Computed values

[r²SCAN] PbTcO₃ (space group I4/mcm, no. 140): maximum atomic magnetic moment μ_max = 1.52 μ_B, saturation magnetization = 0.00 T, energetic preference for ferromagnetism over the lowest-lying alternative ordering = -315 meV per magnetic atom
[r²SCAN+U] Ce₇Cu₂O₁₆ (space group Fddd, no. 70) (remark: the magnetic order is undecided): maximum atomic magnetic moment μ_max = 0.61 μ_B, saturation magnetization = 0.00 T, energetic preference for ferromagnetism over the lowest-lying alternative ordering = -1 meV per magnetic atom
[r²SCAN] Zr2CoRu (space group Fm-3m): maximum atomic magnetic moment μ_max = 1.52 μ_B, saturation magnetization = 0.19 T, Fermi-level spin polarization magnitude = 56 %, energetic preference for ferromagnetism over the lowest-lying alternative ordering = 26 meV per magnetic atom
[r²SCAN] Ni₂PtS (space group I4/mmm, no. 139) (remark: the magnetic order is undecided): maximum atomic magnetic moment μ_max = 0.55 μ_B, saturation magnetization = 0.00 T, Fermi-level spin polarization magnitude = 0.00 %, energetic preference for ferromagnetism over the lowest-lying alternative ordering = -1 meV per magnetic atom
[r²SCAN+U] NiSeO4 (space group Cmcm): maximum atomic magnetic moment μ_max = 1.72 μ_B, saturation magnetization = 0.00 T, energetic preference for ferromagnetism over the lowest-lying alternative ordering = -12 meV per magnetic atom
[r²SCAN+rVV10] Ba3PtSe (space group P3m1) (remark: the magnetic order is undecided): maximum atomic magnetic moment μ_max = 0.04 μ_B, saturation magnetization = 0.01 T, Fermi-level spin polarization magnitude = 31 %
[r²SCAN] NiIrO₄ (space group Cmmm, no. 65): maximum atomic magnetic moment μ_max = 1.47 μ_B, saturation magnetization = 0.00 T, Fermi-level spin polarization magnitude = 0.00 %, energetic preference for ferromagnetism over the lowest-lying alternative ordering = -16 meV per magnetic atom
[r²SCAN] FeCoPt₂ (space group P4/mmm, no. 123): maximum atomic magnetic moment μ_max = 3.38 μ_B, saturation magnetization = 1.28 T, Fermi-level spin polarization magnitude = 34 %, energetic preference for ferromagnetism over the lowest-lying alternative ordering = 23 meV per magnetic atom
[r²SCAN+U] NiTi₇V₇O₂₄(PO₄) (space group P1, no. 1): maximum atomic magnetic moment μ_max = 1.68 μ_B, saturation magnetization = 0.00 T, energetic preference for ferromagnetism over the lowest-lying alternative ordering = -2 meV per magnetic atom
[r²SCANh] Cu16AuIn8Al7S32 (space group P-4) (remark: the magnetic order is undecided): maximum atomic magnetic moment μ_max = 0.21 μ_B, saturation magnetization = 0.02 T
[r²SCAN+U+rVV10] Cu₂₃O₁₂ (space group P3̄m1, no. 164) (remark: the magnetic order is undecided): maximum atomic magnetic moment μ_max = 0.09 μ_B, saturation magnetization = 0.02 T, Fermi-level spin polarization magnitude = 72 %
[r²SCAN] Zr₃NbAs₄ (space group Pm3̄m, no. 221): maximum atomic magnetic moment μ_max = 1.14 μ_B, saturation magnetization = 0.00 T, Fermi-level spin polarization magnitude = 0.00 %, energetic preference for ferromagnetism over the lowest-lying alternative ordering = -88 meV per magnetic atom
[r²SCAN+U] MnV₃O₇ (space group Pnma, no. 62): maximum atomic magnetic moment μ_max = 4.17 μ_B, saturation magnetization = 0.69 T, energetic preference for ferromagnetism over the lowest-lying alternative ordering = 3 meV per magnetic atom
[r²SCAN+U] Li5CuCo3Si3O12 (space group Pc): maximum atomic magnetic moment μ_max = 2.52 μ_B, saturation magnetization = 0.00 T, energetic preference for ferromagnetism over the lowest-lying alternative ordering = -3 meV per magnetic atom
[r²SCAN+rVV10] K₂Ba₅Mg₄Mn₈As₁₂ (space group I4/mmm, no. 139): maximum atomic magnetic moment μ_max = 3.98 μ_B, saturation magnetization = 0.00 T, energetic preference for ferromagnetism over the lowest-lying alternative ordering = -427 meV per magnetic atom
[r²SCAN+U] FeSbO3 (space group P21/c): maximum atomic magnetic moment μ_max = 3.90 μ_B, saturation magnetization = 0.00 T, energetic preference for ferromagnetism over the lowest-lying alternative ordering = -138.3 meV per magnetic atom
[r²SCAN+U] CsFeSiO4 (space group Pna21): maximum atomic magnetic moment μ_max = 3.80 μ_B, saturation magnetization = 0.00 T, energetic preference for ferromagnetism over the lowest-lying alternative ordering = -14 meV per magnetic atom
[r²SCAN] FeGa5 (space group I4/mcm): maximum atomic magnetic moment μ_max = 1.78 μ_B, saturation magnetization = 0.20 T, Fermi-level spin polarization magnitude = 36 %, energetic preference for ferromagnetism over the lowest-lying alternative ordering = 28 meV per magnetic atom
[r²SCAN] RbUO3 (space group Pm-3m): maximum atomic magnetic moment μ_max = 0.94 μ_B, saturation magnetization = 0.00 T, energetic preference for ferromagnetism over the lowest-lying alternative ordering = -15 meV per magnetic atom [observed: ordered moment 0.2 μB (for U, low-temperature neutron powder diffraction)]
[PBEsol] Mn₃ZnB₄ (space group Pmmm, no. 47): maximum atomic magnetic moment μ_max = 1.64 μ_B, saturation magnetization = 0.00 T, Fermi-level spin polarization magnitude = 0.00 %, energetic preference for ferromagnetism over the lowest-lying alternative ordering = -24 meV per magnetic atom
[r²SCAN] PaMn₂ (space group Fd3̄m, no. 227): maximum atomic magnetic moment μ_max = 2.77 μ_B, saturation magnetization = 0.96 T, Fermi-level spin polarization magnitude = 41 %
[r²SCAN+U] NbV₉O₁₀ (space group I4₁/a, no. 88): maximum atomic magnetic moment μ_max = 2.16 μ_B, saturation magnetization = 0.00 T
[r²SCAN] Sc2Co21B6 (space group Fm-3m): maximum atomic magnetic moment μ_max = 2.13 μ_B, saturation magnetization = 1.16 T, Fermi-level spin polarization magnitude = 57 %, energetic preference for ferromagnetism over the lowest-lying alternative ordering = 25 meV per magnetic atom
[r²SCAN] FeWN2 (space group P63/mmc): maximum atomic magnetic moment μ_max = 3.41 μ_B, saturation magnetization = 1.19 T, Fermi-level spin polarization magnitude = 100 %, energetic preference for ferromagnetism over the lowest-lying alternative ordering = 17.6 meV per magnetic atom